First-principles data

crystal & symmetry & case & functional & remark & result & experiment \\
\hline
tantalum niobium carbide (TaNb2C3) & Immm, #71 & (001) surface plane, slab thickness = 9.5 Å & GGA-PBEsol & doubtful: it includes the strain energy of another functional's geometry & surface energy 3.35 J/m² & - \\
tetragonal SiS2(110) surface & I-42d, #122 & slab thickness = 13.3 Å & PBE0@PBE & - & ionization potential 7.81 eV & - \\
Ruddlesden-Popper SnBa2O4 & I4/mmm, #139 & - & LDA & - & lattice constant a 4.103 Å; lattice constant c 13.12 Å; density 6.877 g/cm³; mean distance to the nearest neighbour 2.206 Å; shortest distance between two atoms 2.048 Å & a = 4.14, c = 13.295 Å (K2MgF4 type); SnBa2O4 (I4/mmm): density 6.4 g/cm³ (nanostructure, experimental, nanocrystalline powder, hydrostatic in toluene) \\
SnSiO4 & P21/c & - & HSE06@PBE & - & calculated band gap 3.65 eV & - \\
tungsten molybdenum oxide (WMoO6) & Pmn2_1, #31 & - & r2SCAN+rVV10 & - & volume 12.3 Å³ per atom & - \\
TiMo intermetallic & Cmmm, #65 & (010) surface plane, slab thickness = 11.6 Å & LDA & doubtful: it includes the strain energy of another functional's geometry & surface energy 2.49 J/m² & - \\
TiTaMo4 intermetallic & Amm2, #38 & Mo_{Ta}×, cell size N_atoms = 36 & GGA-PBE & - & mean outward shift of the defect site's first shell of neighbours -0.015 Å; largest shift of a host atom 0.033 Å & - \\
rhombohedral Bi2Se3 & R-3m, #166 & - & r2SCAN+D3(BJ) & - & lattice constant a 4.143 Å; lattice constant c 29.26 Å; density 7.501 g/cm³; mean distance to the nearest neighbour 2.897 Å; mean spacing of the layers 9.752 Å & a = 4.138, c = 28.64 Å (tetradymite type, hexagonal axes), density 7.27 g/cm³ (solid at its melting point) \\
gold iron telluride (AuFeTe2) & P-3m1, #164 & - & PET-OMat-S (machine-learned potential) & - & energy of formation 0.06 eV per atom & - \\
AlInSSe & Pm, #6 & - & PBE+D3(BJ) & - & mean distance from Al to its 4 nearest neighbours 2.477 Å & - \\
Ni(001) surface & - & slab thickness = 5.3 Å & GGA-PBE & - & work function 4.90 eV & work function 5.22 eV ((001) face) \\
niobium silicide (NbSi2) & - & thin (0001)-oriented layer, roughly 13 Å in thickness, outermost Nb sites occupied by Ta & SCAN & - & density of states within about 0.2 eV of the Fermi level 0.633 states/eV per atom & - \\
Cd2PI(11-20) surface & R3m, #160 & slab thickness = 6.5 Å & GGA-PBEsol & - & calculated band gap 1.61 eV & - \\
BiSbSTe2 & Cm, #8 & - & LAK & doubtful: it includes the strain energy of another functional's geometry & energy of formation -0.16 eV per atom & - \\
PtBi2 intermetallic & I4/mmm, #139 & - & GGA-PBEsol & - & density of states within about 0.2 eV of the Fermi level 0.446 states/eV per atom; mean Fermi velocity 7.541 10⁵ m/s; shear modulus (Hill average) 18.13 GPa; Young's modulus (Hill average) 49.78 GPa; elastic constant C11 96.26 GPa; elastic constant C12 70.83 GPa & - \\
WMo6 & R-3 & (11-20) surface, 11.7 Å film & GGA-PBE & - & work function 3.87 eV & - \\
Ge2SiC3 & Cm, #8 & - & GGA-PBE & without LO-TO splitting & top optical phonon 917 cm⁻¹ & - \\
zinc cadmium aluminum oxide (ZnCdAl4O8) & Amm2, #38 & - & GGA-PBEsol & - & energy of formation -2.51 eV per atom & - \\
zirconium platinum silicide (ZrPtSi2) & Pmn2_1, #31 & (100) surface plane, slab thickness = 8.1 Å & r²SCAN & - & density of states within about 0.2 eV of the Fermi level 0.347 states/eV per atom & - \\
copper vanadium oxide (CuV2O6) & P-1, #2 & - & GGA-PBEsol & - & lattice constant a 3.587 Å; lattice constant b 4.966 Å; lattice constant c 6.729 Å & a = 3.543 Å (diffraction, on the paper's own axes) \\
Mo2S3Se & Pm & - & r²SCAN & - & hole mass (harmonic mean over directions) 0.771 m_e & - \\
tetragonal ordered K$_{0.4}$Na$_{0.6}$Br & I4/mmm, no. 139 & substitutional rubidium on the potassium site, 1 in 10 & r²SCAN & - & substitution energy 0.16 eV & - \\
zirconium niobium carbide (Zr3NbC4) & R-3m, #166 & Hf_{Zr} (site 1 of 2), 1/12 substitution & GGA-PBEsol & - & lattice constant a 3.253 Å; lattice constant c 31.92 Å; mean distance from the doped site to its 6 nearest neighbours 2.308 Å; change in volume per atom -0.176 % & - \\
MgCNi3 & Pm-3m & - & r²SCAN & - & largest spin moment on one atom 0.164 μB & - \\
cobalt nickel silicide (Co2NiSi6) & I4/mmm, #139 & (100) surface plane, slab thickness = 5.7 Å & GGA-PBEsol & - & density of states within about 0.2 eV of the Fermi level 0.525 states/eV per atom & - \\
ZrNi4Zn intermetallic & F-43m, #216 & V_{Zr}×, 24-site supercell, all Δμ = 0 relative to the elemental phases & LAK & doubtful: it includes the strain energy of another functional's geometry & defect formation energy 3.29 eV & - \\
MgPb intermetallic & R-3m, #166 & (11-20) surface plane, slab thickness = 8.9 Å & WC & - & density of states at the Fermi level 0.532 states/eV per atom & - \\
Cd2AsP3 & C2 & neutral P-on-Cd antisite, 24-atom cell, from the pure elements & LDA & doubtful: it includes the strain energy of another functional's geometry & defect formation energy 2.15 eV & - \\
HfSSe & P2_1/m, #11 & - & optB88-vdW & - & calculated widest gap near the Fermi level 0.800 eV; calculated gap between filled and empty levels 0.800 eV & - \\
1T-TaS2 & P-3m1 & - & GGA-PBE & - & density of states within about 0.2 eV of the Fermi level 0.466 states/eV per atom; mean Fermi velocity 5.592 10⁵ m/s & - \\
hafnium oxide (HfO2) & Pbca, #61 & (001) surface plane, slab thickness = 5.0 Å & HSE06@PBE & - & ionization potential 8.49 eV & - \\
WC-type MoC & - & N_{i}×, cell size N_atoms = 36 & LDA & - & density of states within about 0.4 eV of the Fermi level 0.223 states/eV per atom & - \\